Computed values

Crystal & Space group & Case & Method & Remark & Result \\
\hline
orthorhombic Mn$_{3}$N & Cmmm & - & r2SCAN & - & density 6.08 g/cm³; energy above competing phases 7 meV/atom; cohesive energy 3.99 eV/atom; states at Fermi level 0.41 per eV per atom \\
MgW6O12 & R-3 & ion: O, by: vacancy, directions: 1 & a search for hops corrected in HSE06 (with a learned potential, which alone relaxed some or all structures) & here with no correction for the supercell's size & migration barrier for O by vacancies along the easiest path, by HSE06 1.59 eV \\
CaGaAlSiN4 & P31 & (10-10) surface & r2SCAN & - & surface energy 2.22 J/m2 \\
cubic Ag$_{3}$Nb$_{4}$O$_{12}$ & Im$\bar{3}$ & - & r2SCAN & - & bulk modulus 193 GPa \\
tetragonal Sr$_{2}$MgTeO$_{6}$ & I4/m & ion: Mn2+ & a hybrid's calculation of manganese's light (HSE06 ΔSCF on r²SCAN+U's structure, scaled to measurement) & - & energy of Mn²⁺'s emission 1.97 eV \\
triclinic Y$_{6}$Mg$_{3}$O$_{2}$N$_{2}$H$_{2}$Se$_{6}$ & P$\bar{1}$ & - & r2SCAN & - & volume 18.5 Å³/atom \\
orthorhombic Y$_{2}$ThGeSi$_{4}$ & Amm2 & - & HSE06 & - & density 5.96 g/cm³; energy above competing phases 33 meV/atom \\
Mg2AgIn & P4/mmm & neutral Mg vacancy, Mg-rich & r2SCAN & - & formation energy 0.71 eV \\
monoclinic Sr$_{4}$CaMgAl$_{4}$N$_{8}$ & C2 & - & r2SCAN & - & shear modulus 56 GPa; Young's modulus 142 GPa \\
cubic Ru$_{2}$VGe & Fm$\bar{3}$m & - & PBEsol & - & bulk modulus 263 GPa \\
triclinic PdHf$_{11}$O$_{24}$ & P1 & - & r2SCAN & - & volume 11.5 Å³/atom \\
Sr2CdF6 & I4/mmm & - & HSE06 & - & theoretical least direct gap 6.76 eV \\